With mBJ, we obtain for high-pressure clinoenstatite (magnesium metasilicate) ((001) in-plane biaxial strain of -2.25%) a computed direct gap Eg,dir of 6.984 eV. Experimentally, unstrained MgSiO3 (enstatite, Pbca) has a band gap of 8.8 eV (300 K, normal-incidence specular reflectance).
With HSE03, we obtain for PbMgSnS3 (lead magnesium tin sulfide) (P3m1, trigonal) (at the lattice parameters of PbCdSnS3) a computed direct gap Eg,dir of 0.743 eV.
Calculations on Ti2SnS5Se (P3m1, trigonal) with r2SCAN+rVV10 (remark: doubtful: the gap is so narrow that the bands may be crossed or inverted) yield a computed direct gap Eg,dir of 0.204 eV.
With hybrid DFT (HSE06), we obtain for ZrRu2Si (zirconium ruthenium silicide) (Fm-3m, cubic) (under 1.5 GPa) a computed direct gap Eg,dir of 0.993 eV.
With mBJ, we obtain for Na6B2AsP3 (R3, rhombohedral) a computed direct gap Eg,dir of 2.767 eV.
Calculations on MoW3Se8 (P-6m2) with DFT (LDA) yield a computed direct gap Eg,dir of 1.355 eV.
With r2SCAN-L, we obtain for Cu4Zn2Sn2Se7S (P1, triclinic) (under 3 GPa) (remark: doubtful: the gap is so narrow that the bands may be crossed or inverted) a computed direct gap Eg,dir of 0.028 eV.
Calculations on AgAuAl2O4 (silver gold aluminum oxide) (P-6m2, hexagonal) (under uniaxial strain of +1% in the [0001] direction) with ωB97X yield a computed direct gap Eg,dir of 7.017 eV.
Calculations on RbBe2F5 (rubidium beryllium fluoride) (C2, monoclinic) (+2.25% shear deformation between [001] and [010]) with DFT-PBEsol yield a computed direct gap Eg,dir of 7.247 eV.
With GLLB-SC, we obtain for h-BN (P63/mmc) (+3% shear strain between [11-20] and [1-100]) a computed direct gap Eg,dir of 7.484 eV. Experimentally, BN (hexagonal (layered), P63/mmc) has a smallest direct gap of 6.42 eV (film, 300 K, photocurrent excitation spectroscopy).
Calculations on BS (Fmm2) with DD-RSH-CAM yield a computed direct gap Eg,dir of 4.737 eV.
Calculations on ordered Si0.5Ge0.375Sn0.125 (Pm, monoclinic) with HISS+SOC yield a computed direct gap Eg,dir of 0.715 eV.
With DD-RSH-CAM, we obtain for BaMg3S4 (P63/mmc) a computed direct gap Eg,dir of 3.500 eV.
With M06-HF, we obtain for ordered Al0.5Ga0.5N (R3m, rhombohedral) a computed direct gap Eg,dir of 10.53 eV.
With DFT (r2SCAN), we obtain for ordered In0.4Al0.6As (Imm2, orthorhombic) a computed direct gap Eg,dir of 1.439 eV.
With hybrid DFT (HSE06), we obtain for La3Au3Bi2SbH3 (R3, rhombohedral) a computed direct gap Eg,dir of 0.867 eV.